Computed values

With HSE06 + spin-orbit coupling, we obtain for conduction electrons in ordered CdSn₀.₅Si₀.₅As₂ in I4̄, #82 a Seebeck coefficient S at T = 900 K and doping concentration 1e+18 cm⁻³ of -301 uV/K and a Seebeck coefficient S at T = 900 K and doping concentration 1e+19 cm⁻³ of -136 uV/K.
Calculations on conduction electrons in Al1 As3 Sr3 in Cmce, #64 with HSE06 + spin-orbit coupling yield a Seebeck coefficient S at T = 600 K and doping concentration 1e+18 cm⁻³ of -513 uV/K, a Seebeck coefficient S at T = 600 K and doping concentration 1e+19 cm⁻³ of -318 uV/K, a Seebeck coefficient S at T = 600 K and doping concentration 1e+20 cm⁻³ of -149 uV/K and a Seebeck coefficient S at T = 600 K and doping concentration 1e+21 cm⁻³ of -61 uV/K.
With DFT-r2SCAN, we obtain for FeCo2B in Pnma an axial strain ε_a (%) at a volume strain of 1% of 0.40, an axial strain ε_b (%) at a volume strain of 1% of 0.27 and a percent change in lattice parameter c per 1% change in volume of 0.33.
Calculations on Ba2 Br1 N1 in R3̄m, #166 with r2SCAN+rVV10 yield an energy above the hull (EAH) of 7 meV per atom, a cohesion energy of 4.18 eV per atom and a calculated density of 5.32 g/cc.
With HSE06 + spin-orbit coupling, we obtain for hole carriers in Co1 P1 S1 in Pbca, #61 a peak thermoelectric power factor per relaxation time at 300 K of 11 ×10¹⁰ W/(m K² s), a peak thermoelectric power factor per relaxation time at 600 K of 27 ×10¹⁰ W/(m K² s) and a peak thermoelectric power factor per relaxation time at 900 K of 48 ×10¹⁰ W/(m K² s).
With r2SCAN+rVV10, we obtain for BaLaMnSe3 in Cmcm (remark: has imaginary modes; without LO-TO splitting) an ω_max(Γ) of 220 cm⁻¹.
With r2SCAN + spin-orbit coupling, we obtain for hole carriers in Ag3 As1 Se4 in I4̄2m, #121 (remark: The undoped crystal's own electrons and holes change the coefficient by 10 μV/K or more up to 10¹⁹ per cm³ at 300 K, up to 10²⁰ at 600 K and up to 10²⁰ at 900 K, and the second set's often at heavier doping and lower temperature too. Those values, of which some even have their sign reversed, hang on the gap, and on giving electrons and holes the same relaxation time. r2SCAN usually makes a gap too narrow. HSE06 gives these bands a gap of 0.56 eV) a Seebeck coefficient S at T = 300 K and doping concentration 1e+18 cm⁻³ of -33 uV/K, a Seebeck coefficient S at T = 300 K and doping concentration 1e+19 cm⁻³ of 214 uV/K, a Seebeck coefficient S at T = 300 K and doping concentration 1e+20 cm⁻³ of 194 uV/K and a Seebeck coefficient S at T = 300 K and doping concentration 1e+21 cm⁻³ of 93 uV/K.
With PBEsol+U, we obtain for ilmenite-type MnGeO₃ an ε_∞ of 4.38, an ε_ionic of 9.30, a RI of 2.09, a linear birefringence of 0.047, a normal-incidence reflectance below the band gap of 0.125 and an electronic polarizability α_e of 6.67 Å³ per formula unit. Experiment gives MnGeO3 (orthopyroxene (enstatite type), Pbca) a refractive index of 1.833 (single crystal, at 589 nm, middle principal value).
With DFT-r2SCAN, we obtain for Cu1 Ga2 Sc1 in Cmcm, #63 a (1/ρ)(dρ/dT) at 300 K of 0.36 % per K, a ρ(77 K) of 3.7 μΩ·cm, a 8 nm wire resistivity at 300 K along the best of three axes of 31 μΩ·cm, a 300 K current-weighted mean free path of conduction electrons of 7.8 nm, a τ_Drude (300 K) of 12 fs and a Wiedemann–Franz electronic thermal conductivity at 300 K of 31 W/m·K.
With DFT-r2SCAN, we obtain for Pd3 Se2 in R32, #155 (remark: without LO-TO splitting) an ω_max(Γ) of 212 cm⁻¹.
With HSE06 + spin-orbit coupling, we obtain for conduction electrons in Bi1 O5 Sr1 V1 in P1̄, #2 a peak thermoelectric power factor per relaxation time at 300 K of 11 ×10¹⁰ W/(m K² s), a peak thermoelectric power factor per relaxation time at 600 K of 17 ×10¹⁰ W/(m K² s) and a peak thermoelectric power factor per relaxation time at 900 K of 18 ×10¹⁰ W/(m K² s).
Calculations on Ag1 Cu1 Ga2 Se2 Te2 in C2, #5 (T = 300 K) with r2SCAN+rVV10 yield a cubic-to-harmonic force ratio in percent at classical thermal displacements of 22, a four-phonon percentage of the total scattering rate of heat-carrying phonons of 20 and a percentage of lattice thermal conductivity from wave-like tunnelling of 5.
Calculations on Pb1 Pd2 Sm2 in P4/mbm, #127 with DFT-r2SCAN yield a mean atomic volume of 23 A^3/atom. As measured, it has a volume of 22.91 Å³/atom (diffraction).
With HSE06 + spin-orbit coupling, we obtain for hole carriers in Ag1 Cd2 In1 Se4 in I4̄2m, #121 a peak relaxation-time-normalized power factor at 300 K with S at least 100 μV K⁻¹ in absolute value of 6.6 ×10¹⁰ W/(m K² s) and a peak relaxation-time-normalized power factor at 600 K with S at least 100 μV K⁻¹ in absolute value of 24 ×10¹⁰ W/(m K² s).
Calculations on Ca4 Ge1 N4 in P2₁/c, #14 with DFT-r2SCAN yield a root-mean-square displacement of nitrogen atoms along a at 298 K of 0.087 Å, an rms vibrational amplitude of N in the b direction at 298 K of 0.080 Å and an rms displacement of N along c at 298 K of 0.088 Å.
With DFT-r2SCAN, we obtain for K₂Mg(SO₄)₂·6H₂O in P2₁/c, #14 a static ε_r of 5.